{"compound": "marcasite-type RuAs2", "space_group": "Pnnm, no. 58", "method": "PBE+SOC", "calculated bandgap [eV]": 0.46, "measured": "band gap = 0.69 eV (powder, temperature-dependent resistivity)"}
{"compound": "chalcopyrite LiAlTe2", "method": "PBE", "average volume per atom [A^3/atom]": 30.7}
{"compound": "In9Ga3Se6TeS5", "space_group": "P31m, no. 157", "system": "-3% (0001) biaxial strain", "method": "PBE+D3(BJ)", "unit-cell parameter a [angstrom]": 6.579, "lattice constant c [angstrom]": 16.93, "density ρ [g/cm^3]": 5.243, "mean nearest-neighbour (NN) spacing [angstrom]": 2.541, "min. Te–1NN distance [angstrom]": 2.787, "largest Te–ligand distance in the first coordination shell [angstrom]": 2.787}
{"compound": "Pb3SeTe2", "space_group": "P-3m1", "system": "at 1 GPa", "method": "r2SCAN", "average volume per atom [A^3/atom]": 32.1}
{"compound": "ordered Ba0.5Ca0.5TiO3", "space_group": "Pm, no. 6", "method": "PBEsol", "calculated bandgap [eV]": 2.09}
{"compound": "gallium aluminum arsenide (Ga4Al3As7)", "space_group": "R3m, no. 160", "method": "GFN1-xTB (tight binding)", "Hill-averaged shear modulus GH [GPa]": 28.58, "Hill-averaged Young's modulus [GPa]": 74.15, "Poisson's ratio (Voigt–Reuss–Hill average)": 0.297, "Vickers hardness predicted by an empirical model [GPa]": 4.315, "longitudinal wave velocity of the polycrystalline aggregate [km s⁻¹]": 4.657, "polycrystalline shear wave velocity [km s⁻¹]": 2.502}
{"compound": "Co-Fe compound Co3Fe", "space_group": "Pm-3m, no. 221", "method": "PET-OMat-S (machine-learned potential)", "E_f [eV/atom]": 0.01}
{"compound": "SnPbSi2Ge4", "space_group": "Fmm2, no. 42", "system": "-3% (001) biaxial strain", "method": "PBEsol", "electronic density of states near the Fermi level (within about 0.2 eV) [states/eV per atom]": 0.058, "strain energy [meV per atom]": 16.02, "direction-averaged in-plane stress σip (positive for tension) [GPa]": -3.433}
{"compound": "platinum gold germanide (PtAuGe2)", "space_group": "Pnnm, no. 58", "method": "PBE", "remark": "doubtful: it includes the strain energy of another functional's geometry", "E_f [eV/atom]": -0.10}
{"compound": "ordered Mg0.6Zn0.4O", "space_group": "R-3m, no. 166", "system": "+3% uniaxial deformation along [0001]", "method": "SevenNet-l3i5 (machine-learned potential)", "average volume per atom [A^3/atom]": 10.0}
{"compound": "Al4Ga3P5As2", "space_group": "R3m, no. 160", "method": "PET-OMAD-S (machine-learned potential)", "bulk modulus B [GPa]": 77}
{"compound": "ordered Ta0.5Nb0.5MoCo4", "space_group": "P3m1, no. 156", "system": "+2% [1-100] uniaxial strain, lateral dimensions fixed", "method": "PBEsol", "remark": "doubtful", "net magnetic moment μ [Bohr magnetons per atom]": 0.22}
{"compound": "Co-Ni-Cu-Al compound Co2NiCu2Al5", "space_group": "P4mm, no. 99", "system": "+0.75% (001) biaxial strain", "method": "SevenNet-l3i5 (machine-learned potential)", "average volume per atom [A^3/atom]": 12.6}
{"compound": "ZrSiC2", "space_group": "P63mc, no. 186", "method": "optB86b-vdW", "calculated bandgap [eV]": 0.82}
{"compound": "thulium chromium silicide (TmCrSi3)", "space_group": "P63/mmc, no. 194", "method": "PBE", "remark": "4f levels left out", "calculated E_CBM − E_VBM over the mesh k-points only (may exceed the true Eg, taken as 0 if below 0.1 eV) [eV]": 0.00}
{"compound": "ordered Mg0.5Zn0.5Pt3O4", "space_group": "Pm-3, no. 200", "method": "LDA", "remark": "doubtful: it includes the strain energy of another functional's geometry", "E_f [eV/atom]": -0.85}
{"compound": "Cd3MgSe2Te2", "space_group": "P3m1", "method": "SevenNet-l3i5+D3(BJ) (machine-learned potential)", "elastic tensor component C44 [GPa]": 9.97, "Poisson's ratio (Voigt–Reuss–Hill average)": 0.380, "longitudinal wave velocity of the polycrystalline aggregate [km s⁻¹]": 3.335, "polycrystalline shear wave velocity [km s⁻¹]": 1.466, "Debye characteristic temperature from elastic data [K]": 156.5}
{"compound": "manganese telluride (MnTe)", "space_group": "P63/mmc, no. 194", "system": "+2% uniaxial deformation along [11-20]", "method": "TPSS", "remark": "not the ground state", "electronic density of states near the Fermi level (within about 0.2 eV) [states/eV per atom]": 0.840, "average Fermi velocity [10⁵ m/s]": 3.740, "spin polarisation near the Fermi level [%]": -28.71, "largest atomic spin magnetic moment [μ_B]": 3.701, "measured": "MnTe (P63/mmc): ordered moment = 4.62 μB (for Mn, at 2 K, by neutron diffraction, on a single crystal)"}
{"compound": "bcc V", "method": "PET-OMat-S (machine-learned potential)", "average volume per atom [A^3/atom]": 13.4, "measured": "volume = 13.82 Å³/atom (diffraction)"}
{"compound": "GaInO3", "space_group": "C2/m", "method": "PBEsol", "remark": "doubtful", "direction-averaged hole mass mh (harmonic mean) [m₀]": 0.629}
{"compound": "Ag2SeBr6", "space_group": "Fm-3m, no. 225", "method": "LDA", "calculated bandgap [eV]": 0.60}
{"compound": "Cd3Zn2S3Se2", "space_group": "Cm", "system": "+0.75% uniaxial strain along [001]", "method": "r2SCAN", "direction-averaged hole mass mh (harmonic mean) [m₀]": 0.332, "strain energy [meV per atom]": 0.280, "tension-positive uniaxial stress [GPa]": 0.616}
{"compound": "ordered Ga1.5Al0.5BN3", "space_group": "Amm2, no. 38", "method": "rev-vdW-DF2", "electron effective mass m* [m₀]": 0.35}
{"compound": "ordered Hf0.5Zr0.25Ti0.25O2", "space_group": "Pmm2, no. 25", "system": "4.5 GPa", "method": "PBE", "calculated bandgap [eV]": 2.76}
{"compound": "Ni", "space_group": "Fm-3m", "method": "PBE", "electronic density of states near the Fermi level (within about 0.2 eV) [states/eV per atom]": 1.700, "average Fermi velocity [10⁵ m/s]": 2.770, "spin polarisation near the Fermi level [%]": -79.84, "Hill-averaged shear modulus GH [GPa]": 93.19, "Hill-averaged Young's modulus [GPa]": 241.2, "elastic tensor component C11 [GPa]": 273.0, "measured": "shear modulus = 80 GPa, Young's modulus = 200 GPa (fcc), C11 = 261 GPa"}
{"compound": "hafnium tantalum carbide (Hf6TaC7)", "space_group": "C2/m, no. 12", "method": "PBE", "electronic density of states near the Fermi level (within about 0.4 eV) [states/eV per atom]": 0.176}
{"compound": "bismuth sulfide (Bi2S3)", "space_group": "R-3m, no. 166", "method": "PET-MAD-S 1.6+D3(BJ) (machine-learned potential)", "remark": "without LO-TO splitting", "highest phonon wavenumber at q = 0 (without LO–TO splitting) [1/cm]": 275}
{"compound": "Cs2AgSbCl6 double perovskite", "space_group": "Fm-3m, no. 225", "system": "+2% (110) biaxial strain", "method": "PBEsol", "softest optical mode frequency at q = 0 (negative if unstable) [1/cm]": 15.28, "mean electronic dielectric constant ε∞": 4.745, "directionally averaged long-wavelength refractive index": 2.178}
{"compound": "AlInSb2", "space_group": "P-4m2", "system": "+1.5% uniaxial strain along [001], other dimensions held", "method": "LDA", "remark": "without LO-TO splitting", "highest phonon wavenumber at q = 0 (without LO–TO splitting) [1/cm]": 309}
{"compound": "TiSiO4", "space_group": "Pnc2", "method": "PBE", "largest Si–ligand distance in the first coordination shell [angstrom]": 1.895}
{"compound": "Ti4In2CO", "space_group": "P-3m1", "method": "LDA", "remark": "doubtful: it includes the strain energy of another functional's geometry", "E_f [eV/atom]": -1.19}
{"compound": "monoclinic CoGe", "system": "shear strain of +3% between the [010] and [100] directions", "method": "MACE-MPA-0 (machine-learned potential)", "strain energy [meV per atom]": 3.423, "τ_shear [GPa]": 2.756}